{"compound": "tetragonal intermetallic FeRhCu2(100)", "space_group": "#119", "system": "5.5 Å slab", "method": "GGA-PBEsol", "calculated energy band gap [eV]": 0.00}
{"compound": "monoclinic intermetallic V8Mo4Cr", "space_group": "#12", "method": "optPBE-vdW", "average DOS within approximately ±0.4 eV of the Fermi level [states/eV per atom]": 1.073}
{"compound": "hafnium tin platinum selenide (HfSnPtSe6)", "system": "Sb substitutional on Sn in a sheet, 1 in every 4 substituted", "method": "GGA-PBEsol", "work function φ [eV]": 5.30}
{"compound": "hexagonal intermetallic YbFe2", "space_group": "#194", "system": "Co substitutional on Fe (site 1 of 2), 4.17% Co doping", "method": "GGA-PBEsol", "lattice parameter along the a axis [Å]": 4.956, "unit-cell edge length c [Å]": 8.106, "average bond length at the dopant site (6 nearest neighbors) [Å]": 2.489, "relative variation of the volume per atom [%]": 0.229}
{"compound": "tetragonal tin germanide (SnGe)", "space_group": "#115", "system": "Sb substitutional on Sn (site 1 of 2), 1 in every 16 substituted", "method": "GGA-PBEsol", "average DOS within approximately ±0.4 eV of the Fermi level [states/eV per atom]": 0.168}
{"compound": "stannite Cu2CdSiTe4", "space_group": "I-42m", "method": "evGW0@r2SCAN", "calculated width of the largest electronic gap close to E_F [eV]": 0.864, "calculated gap between the highest occupied and lowest unoccupied levels [eV]": 0.864}
{"compound": "trigonal SnPt2S4Se2", "space_group": "#156", "system": "neutral missing S atom (site 4 of 4), 36-atom simulation cell", "method": "r2SCANh", "calculated width of the largest electronic gap close to E_F [eV]": 0.772, "calculated gap between the highest occupied and lowest unoccupied levels [eV]": 0.772}
{"compound": "monoclinic intermetallic Zr3Pd3Zn2Al", "space_group": "#8", "system": "Cu substitutional on Zn, 1 in every 12 substituted", "method": "GGA-PBEsol", "substitution energy E_sub [eV]": 0.47}
{"compound": "orthorhombic Fe2Co2SiGe", "space_group": "#31", "method": "r²SCAN", "ΔH_f [eV per atom]": -0.14}
{"compound": "orthorhombic calcium lanthanum selenide (CaLa3Se4)", "space_group": "#65", "method": "HSE", "average DOS within approximately ±0.4 eV of the Fermi level [states/eV per atom]": 0.406}
{"compound": "trigonal zirconium gallium carbide (Zr10Ga6C)", "space_group": "#162", "method": "r2SCAN+SOC", "average DOS within approximately ±0.4 eV of the Fermi level [states/eV per atom]": 0.762}
{"compound": "cubic intermetallic TiFeIrGa", "space_group": "#216", "system": "Pd substitutional on Ir, 1 in every 8 substituted", "method": "DFT-LDA", "remark": "doubtful: the moment doesn't fit the electron count, so bands are partly filled on this k-mesh", "total spin moment m_s of the cell [Bohr magnetons]": 0.556, "largest local spin magnetic moment μ_spin [Bohr magnetons]": 0.078}
{"compound": "tetragonal B5N4P(100)", "space_group": "#82", "system": "6.0 Å slab", "method": "HSE", "calculated direct band gap [eV]": 2.483}
{"compound": "orthorhombic iron cobalt germanide (FeCo3Ge)", "space_group": "#63", "system": "(001)-oriented surface, 7.9 Å slab", "method": "HSE", "calculated energy band gap [eV]": 0.00}
{"compound": "rhombohedral vanadium tantalum niobium carbide (VTa2NbC4)", "space_group": "#160", "system": "(11-20)-oriented surface, 4.6 Å slab", "method": "HISS", "average DOS within approximately ±0.2 eV of the Fermi level [states/eV per atom]": 0.260}
{"compound": "tetragonal intermetallic Ta4Mo(100)", "space_group": "#87", "system": "14.6 Å slab", "method": "r2SCAN+D3(BJ)", "work function φ [eV]": 4.03}
{"compound": "orthorhombic titanium germanide (TiGe)", "space_group": "#63", "system": "(001)-oriented surface, 16.5 Å slab", "method": "GAM", "work function φ [eV]": 3.73}
{"compound": "tetragonal strontium ruthenium zinc oxide (Sr2RuZnO6)", "space_group": "#87", "system": "neutral missing Zn atom, 40-atom simulation cell", "method": "HSE", "average DOS within approximately ±0.4 eV of the Fermi level [states/eV per atom]": 0.149, "spin polarization around the Fermi energy [%]": 97.39, "total spin moment m_s of the cell [Bohr magnetons]": 6, "largest local spin magnetic moment μ_spin [Bohr magnetons]": 1.036}
{"compound": "C54 TiSi2", "system": "Re substitutional on Si, 1 in every 24 substituted", "method": "r²SCAN", "substitution energy E_sub [eV]": 1.53}
{"compound": "orthorhombic intermetallic Nb7Mo5", "space_group": "#65", "system": "Ti substitutional on Mo (next to 4 Mo and 4 Nb), 1 in every 10 substituted", "method": "HSE", "average DOS within approximately ±0.4 eV of the Fermi level [states/eV per atom]": 0.776}
{"compound": "Y7Ga3N2", "space_group": "P2/m", "system": "Si substituting for Ga (12-fold site), 1 in 6", "method": "PET-MAD-S 1.6 (machine-learned potential)", "substitution energy E_sub [eV]": -0.22}
{"compound": "orthorhombic indium copper hafnium selenide (InCuHfSe3)", "space_group": "#63", "method": "r²SCAN", "calculated width of the largest electronic gap close to E_F [eV]": 0.734, "calculated gap between the highest occupied and lowest unoccupied levels [eV]": 0.734}
{"compound": "Sr3SiO5", "space_group": "P4/ncc", "system": "Bi substituting for Sr (6-fold site), 1 in 12", "method": "r2SCAN+D3(BJ)", "calculated width of the largest electronic gap close to E_F [eV]": 1.946, "calculated gap between the highest occupied and lowest unoccupied levels [eV]": 1.213}
{"compound": "monoclinic InGa2Al2BAs6", "space_group": "#8", "method": "HSE", "ΔE_mix vs. Cm Ga3Al2BAs6 and Cm In3Al2BAs6 [meV atom⁻¹]": 3.975}
{"compound": "orthorhombic strontium oxide (SrO2)", "space_group": "#71", "system": "(110)-oriented surface, 9.1 Å slab", "method": "r2SCAN+rVV10", "ionization energy [eV]": 4.15}
{"compound": "LaAuAsH", "space_group": "P3m1", "system": "(11-20) surface, 10.8 Å film", "method": "GGA-PBEsol", "remark": "doubtful", "work function φ [eV]": 4.07}
{"compound": "tetragonal tantalum manganese silicide (Ta4MnSi)", "space_group": "#124", "system": "(101)-oriented surface, 3.9 Å slab", "method": "GGA-PBEsol", "specific surface energy [J/m²]": 2.71}
{"compound": "ZrCu2Ga", "space_group": "Fm-3m", "system": "(110) surface, 8.7 Å film", "method": "rev-vdW-DF2", "calculated energy band gap [eV]": 0.00}
{"compound": "La4HfAs5", "space_group": "I4", "system": "(100) surface, 18.8 Å film", "method": "r²SCAN", "specific surface energy [J/m²]": 0.94}
{"compound": "LiCO2", "space_group": "P21/c", "method": "GGA-PBEsol", "lattice parameter along the a axis [Å]": 3.990, "b [Å]": 4.761, "unit-cell edge length c [Å]": 9.845, "experimental value": "a = 3.4 Å (diffraction, on the paper's own axes)"}
{"compound": "tetragonal indium aluminum phosphide (InAl3P4)", "space_group": "#115", "system": "neutral In antisite on the Al site (site 1 of 4), 32-atom simulation cell", "method": "DD-RSH-CAM", "calculated width of the largest electronic gap close to E_F [eV]": 2.161, "calculated gap between the highest occupied and lowest unoccupied levels [eV]": 2.161}
{"compound": "hexagonal strontium gold phosphide (SrAuP)", "space_group": "#194", "system": "(11-20)-oriented surface, 8.6 Å slab", "method": "mTASK", "calculated energy band gap [eV]": 1.17}